Simulation summary

r²SCAN run on TaYSi [I4/mmm] finished: V/N = 20.7 Å³ per atom
r²SCAN run on Lu2GeO5 [C2/c] finished: V/N = 13.5 Å³ per atom
r²SCAN run on PtHf4N2 [Cmcm] finished: V/N = 15.2 Å³ per atom
r²SCAN run on Be5Co6Si [Cmmm] finished: V/N = 8.8 Å³ per atom
r²SCAN run on Ni10YBa [Pmmm] finished: V/N = 14.1 Å³ per atom
r²SCAN run on CePtGa [Pnma] finished: V/N = 20.8 Å³ per atom
r2SCAN+rVV10 run on K2Ni(C4O2S2)2·2H2O [P21/c] finished: V/N = 14.4 Å³ per atom
r2SCAN+rVV10 run on Pu2UK2Se6 [C2/m] finished: V/N = 32.2 Å³ per atom
r²SCAN run on HfBaS3 [R-3c] finished: V/N = 24.7 Å³ per atom
r2SCAN+U run on AcCoCsF6 [Imma] finished: V/N = 18.4 Å³ per atom
r²SCAN run on NbS [Cm] finished: V/N = 16.7 Å³ per atom [measured: NbS (P-6m2): volume 15.55 Å³/atom (diffraction)]
r²SCAN run on AlPr2Ge6 [C2/m] finished: V/N = 21.5 Å³ per atom
r²SCAN run on Ti4GeAs7 [Pm] finished: V/N = 16.8 Å³ per atom
r²SCAN run on AuPdRh2Mg4 [R-3m] finished: V/N = 15.4 Å³ per atom
r²SCAN run on SnV2C MAX phase finished: V/N = 13.5 Å³ per atom
r2SCAN+U run on ordered Rb1.5Li0.5PuO3 [C2/m] finished: V/N = 17.4 Å³ per atom
r²SCAN run on Y2Ru2B2C [C2/m] finished: V/N = 14.9 Å³ per atom
r2SCAN+rVV10 run on In2Ba10N3 [C2/m] finished: V/N = 35.3 Å³ per atom
r²SCAN run on GaMn4Nb [F-43m] finished: V/N = 13.5 Å³ per atom
r²SCAN run on AuFe2Sc8 [C2/m] finished: V/N = 21.0 Å³ per atom
r²SCAN run on ordered Cu3Ga0.25Al0.75 [P4/mmm] finished: V/N = 12.1 Å³ per atom
r2SCAN+rVV10 run on La5Se6 [C2/m] finished: V/N = 30.4 Å³ per atom
r2SCAN+U run on Cs2Ni(SO4)2·6H2O [P21/c] finished: V/N = 11.5 Å³ per atom
r²SCAN run on CuNiLa [C2/m] finished: V/N = 19.0 Å³ per atom
r2SCAN+U run on URb2CsF8 [I-4m2] finished: V/N = 20.3 Å³ per atom
r²SCAN run on Ca12Be17O29 [F-43m] finished: V/N = 11.8 Å³ per atom [measured: volume 11.89 Å³/atom (diffraction)]
r²SCAN run on Cu3Si [Cmcm] finished: V/N = 11.6 Å³ per atom
r²SCAN run on Zn11Mg17Si [Cm] finished: V/N = 18.1 Å³ per atom
r2SCAN+rVV10 run on CeLa2Cs3Se6 [C2/m] finished: V/N = 35.5 Å³ per atom
r²SCAN run on NaEu3Ti4O12 [Pm] finished: V/N = 11.6 Å³ per atom
r²SCAN run on Cu2Ti [P6/mmm] finished: V/N = 13.0 Å³ per atom
r2SCAN+rVV10 run on SrTlTeBr [R3m] finished: V/N = 37.0 Å³ per atom